{"formula": "tetragonal TaZr₂TiN₄", "sg": "P4/mmm", "case": "on the lattice of HfZr2TiN4", "xc": "PW91", "near-Fermi-level density of states (DOS, window half-width ≈ 0.2 eV) [states/eV per atom]": 0.400}
{"formula": "AlB2-type titanium diboride", "case": "+1% biaxial strain in the (0001) plane", "experiment": "unstrained TiB2 (P6/mmm): resistivity 9 μΩ cm (298 K), resistivity 6.5 μΩ cm (single crystal, along c, 293 K)", "xc": "PBEsol", "wavenumber of the lowest-lying optical phonon at the Brillouin zone centre (negative if imaginary) [cm⁻¹]": 517.7, "e-ph resistivity at 300 K (I ∥ ab) [μΩ·cm]": 6.545, "phonon contribution to the c-axis resistivity at 300 K [μΩ·cm]": 7.845, "electron-phonon coupling parameter": 0.105, "electron mean free path at 300 K [nm]": 41.32}
{"formula": "bct tin", "sg": "I4/mmm", "experiment": "Sn (phase not stated): Debye temperature 195 K (0 K, calorimetric, low-temperature limit)", "xc": "PBE", "Debye temperature derived from elastic moduli [K]": 112.5}
{"formula": "high-pressure rhombohedral KO₃Cl", "experiment": "KO3Cl (P21/m): volume 17.05 Å³/atom (diffraction)", "xc": "PBEsol", "atomic volume [A^3/atom]": 16.2}